mercury zinc tin sulfide (HgZnSnS₄) (space group I4̄); PET-OMat-S (machine-learned potential); bulk modulus B0: 30 GPa
ordered Ta₀.₇₅Nb₀.₂₅N (space group P3m1); MACE-MPA-0 (machine-learned potential) (remark: without LO-TO splitting); highest-frequency Γ mode without LO–TO splitting: 458 cm^-1
Bi₂In₄SeTe₈ (space group Cm); DFT-LDA; calculated band gap: 0.0 eV
ordered Cd₀.₅Hg₀.₅S (space group P3m1); DFT (PBE); unit-cell parameter a: 4.224 Å; lattice constant c: 6.877 Å; calculated density: 5.892 g/cm^3; nearest-neighbor distance averaged over all atoms: 2.580 Å
FePtB2 (space group Amm2); r2SCAN meta-GGA; electronic DOS in a window of about ±0.2 eV centered on the Fermi energy: 0.310 states/eV per atom; ⟨vF⟩: 4.002 10⁵ m/s; degree of spin polarisation around EF: -25.67 %; maximum site-projected spin moment: 1.854 Bohr magnetons
ordered HgSe₀.₇₅Te₀.₂₅ (space group P3m1); DFT (PBEsol); heat of formation: -0.2 eV per atom
corundum-type indium(III) oxide (space group R3̄c); DFT (PBEsol); unit-cell parameter a: 5.518 Å; lattice constant c: 14.55 Å; calculated density: 7.210 g/cm^3; nearest-neighbor distance averaged over all atoms: 2.133 Å [experiment: a = 5.487, c = 14.51 Å (diffraction), density = 7.3115 g/cm³ (α, corundum)]
erbium platinum iron germanide (ErPtFeGe₂) (space group P2₁/m); DFT (PBE); heat of formation: -0.6 eV per atom
HfZr3Se8 (space group P1); DFT (PBE) (remark: doubtful: it includes the strain energy of another functional's geometry); heat of formation: -1.2 eV per atom
intermetallic MgPt₂In₃ (space group R3m); DFT-LDA; electronic DOS in a window of about ±0.2 eV centered on the Fermi energy: 0.448 states/eV per atom
RbBr₂Cl (space group P4/mmm); DFT (PBEsol); heat of formation: -1.1 eV per atom
ZrNb3Mo2C3 (space group P3m1); r2SCAN meta-GGA; V/N: 14 Å³/atom